According to DFT-r2SCAN, GeC3O8 [C2] has a hole eff. mass (directional harmonic avg.) of 2.090 mₑ.
According to DFT-PBEsol, Sn₂GeSiO₈ [P2/m, monoclinic] (+3% equibiaxial strain in (001)) has a hole eff. mass (directional harmonic avg.) of 2.001 mₑ, an energy difference ΔE with respect to the unstrained lattice of 18.16 meV per atom and an average in-plane stress (tensile positive) of 9.512 GPa.
At the DFT-r2SCAN level, Mo₃SiC₄ [P4̄3m, cubic] shows a mean density of states in a window of roughly ±0.2 eV centred on EF of 0.623 states/eV per atom.
According to DFT-PBE, TiZrPb₂O₆ [Amm2, orthorhombic] (uniaxial strain ∥ [010]: -1%) (remark: doubtful) has an electron band mass of 0.34 mₑ.
At the PET-OMat-S+D3(BJ) (machine-learned potential) level, BiSb₃Se₆ [R3m, rhombohedral] (-3% equibiaxial strain in (0001)) shows an energy difference ΔE with respect to the unstrained lattice of 10.69 meV per atom and an average in-plane stress (tensile positive) of -2.096 GPa.
At the DFT-r2SCAN level, AlSc₃N₄ [C2/m, monoclinic] (-2.4% equibiaxial strain in (001)) shows an atomic volume of 10.3 Å^3/atom.
As measured, CrAgSe2 (R3m) has a band gap of 0.5 eV (ordered layered phase, single crystal, optical conductivity from reflectivity). At the PBE+U level, CrAgSe₂ [R3m, rhombohedral] (remark: doubtful: the gap is so narrow that the bands may be crossed or inverted) shows a calculated bandgap energy of 0.04 eV.
At the MACE-MPA-0 (machine-learned potential) level, SnZn₂GeO₆ [R3, rhombohedral] (+0.75% equibiaxial strain in (0001)) shows an atomic volume of 11.2 Å^3/atom.
At the DFT-PBE level, Cd₂SeTe [R3m, rhombohedral] shows an atomic volume of 33.1 Å^3/atom.
In experiments on MgF2 (P42/mnm), the volume is 10.87 Å³/atom (diffraction). At the PET-OMat-S (machine-learned potential) level, fluorite-type MgF₂ shows an atomic volume of 10.4 Å^3/atom.
At the SevenNet-0 (machine-learned potential) level, SnSi₂O₆ [C222, orthorhombic] shows an atomic volume of 16.6 Å^3/atom.
According to SevenNet-0 (machine-learned potential), Co₁₂Nb₃Ta [Pmm2, orthorhombic] has a formation energy per atom of -0.19 eV/atom.
According to DFT-PBEsol, AgZr₃ [Pm3̄m, cubic] (-1% equibiaxial strain in (001)) has a mass per unit volume of 7.780 g/cc, an average nearest-neighbor distance of 3.041 Å, a minimum first-shell distance around Ag of 3.041 Å, a longest Ag bond length in the first coordination shell of 3.077 Å and a strain along the (001) plane normal of 1.342 %.
At the PBE+U level, MnLi₂NaF₆ [P2₁/c, monoclinic] shows a largest local spin magnetic moment μ_spin of 3.830 Bohr magnetons.
At the WC level, Al₂Ni₉Pd [P4/mmm, tetragonal] (-3% equibiaxial strain in (001)) shows a mean density of states in a window of roughly ±0.4 eV centred on EF of 1.139 states/eV per atom, a spin polarization near EF of -30.54 % and a largest local spin magnetic moment μ_spin of 0.417 Bohr magnetons.
At the DFT-PBEsol level, ZnSiO₃ [Cm, monoclinic] (uniaxial strain ∥ [001]: +1%) shows an energy difference ΔE with respect to the unstrained lattice of 0.263 meV per atom and a uniaxial stress σ (positive in tension) of 0.865 GPa.
According to r²SCAN+rVV10, rutile VO2 [P42/mnm] (+2% uniaxial strain along [001]) has a mean density of states in a window of roughly ±0.2 eV centred on EF of 0.466 states/eV per atom, a spin polarization near EF of 100 % and a largest local spin magnetic moment μ_spin of 1.122 Bohr magnetons.
At the DFT-PBE level, PdPBr [P2₁2₁2₁, orthorhombic] ((100)-plane biaxial strain: -1.5%, cell clamped out of plane) shows an energy difference ΔE with respect to the unstrained lattice of 3.198 meV per atom and an average in-plane stress (tensile positive) of -1.597 GPa.
According to HSE06@PBE, ZnCdMg₂O₄ [P4/mmm, tetragonal] has a calculated minimum direct energy gap of 3.579 eV.
As measured, ZrN (Fm-3m) has a formation enthalpy of -364.9 kJ/mol, or -1.891 eV/atom (NaCl type, 298 K). At the DFT-PBE level, B1 ZrN shows a formation energy per atom of -1.84 eV/atom.
At the DFT-PBEsol level, NiZrGe half-Heusler shows an atomic volume of 16.4 Å^3/atom.
According to DFT-PBEsol, LaB₆ [Pm3̄m, cubic] has a lowest optical-branch frequency at the BZ center (negative for an imaginary mode) of 185.2 cm-1.
According to GW (G0W0@PBE), Zr₂PbBaO₆ [P4/mmm, tetragonal] (+1% equibiaxial strain in (001)) has a calculated bandgap energy of 3.94 eV.
According to PBE+D3(BJ), BiSbSe₃ [Cm, monoclinic] has an average distance from the Se site to its first coordination shell of 2.928 Å.